DFT results

Calculations on PtCuOSe in R3m (-0.5% biaxial strain in the (10-10) plane) with GGA-PBEsol yield a cell volume per atom of 14.0 Å^3/atom.
Calculations on rhombohedral KNbO3 (started as R3m) with SevenNet-0 (machine-learned potential) yield a cell volume per atom of 13.7 Å^3/atom. As measured, KNbO3 (P4mm) has a volume of 12.98 Å³/atom (diffraction).
With GGA-PBE, we obtain for Sc2O2Te in I4/mmm a cell volume per atom of 16.4 Å^3/atom.
With GGA-PBEsol, we obtain for wurtzite GeC a cell volume per atom of 11.9 Å^3/atom.
Calculations on PtNiGeSi in Pm, #6 with PET-OMat-S (machine-learned potential) yield a cell volume per atom of 14.6 Å^3/atom.
Calculations on NbSeTe in P-6m2, #187 with PBE+D3(BJ) yield a cell volume per atom of 23.2 Å^3/atom.
Calculations on Mg3P2 in P-3m1, #164 (+0.5% biaxial strain in the (0001) plane) with GGA-PBE yield a cell volume per atom of 20.3 Å^3/atom. In the lab, unstrained Mg3P2 (Pn-3m) shows a volume of 20.75 Å³/atom (diffraction).
With SevenNet-l3i5 (machine-learned potential), we obtain for CoNi3Al8 in P4/mmm a cell volume per atom of 15.1 Å^3/atom.
Calculations on ordered Sn0.5Ge0.25Si0.25O2 in P-4m2, #115 with PET-OMat-S (machine-learned potential) yield a cell volume per atom of 23.9 Å^3/atom.
With GGA-PBE, we obtain for AgCuCl2 in R3m, #160 (at 1.5 GPa) a cell volume per atom of 22.3 Å^3/atom.
Calculations on HgPtAs in P4/nmm, #129 (at 1.5 GPa) with PET-OMAD-S (machine-learned potential) yield a cell volume per atom of 18.2 Å^3/atom.
With GGA-PBEsol, we obtain for Cu2CdSiSe4 in I-4, #82 (+1.5% uniaxial strain along [001]) a cell volume per atom of 22.2 Å^3/atom.
Calculations on B1 GaN (-4.5% biaxial strain in the (001) plane) with GGA-PBE yield a cell volume per atom of 9.4 Å^3/atom. In experiments on unstrained GaN (P63mc), the volume is 11.52 Å³/atom (diffraction).
Calculations on L10 FePt in P4/mmm (at 1.5 GPa) with LDA yield a cell volume per atom of 13.0 Å^3/atom. As measured, FePt (P4/mmm) at ambient pressure has a volume of 13.70 Å³/atom (diffraction).
Calculations on Ba2ZrSnO6 in P4/mmm (-3% uniaxial strain along [001]) with GGA-PBEsol yield a cell volume per atom of 14.2 Å^3/atom.
Calculations on antiperovskite Sc3TlC with GGA-PBE yield a cell volume per atom of 18.9 Å^3/atom.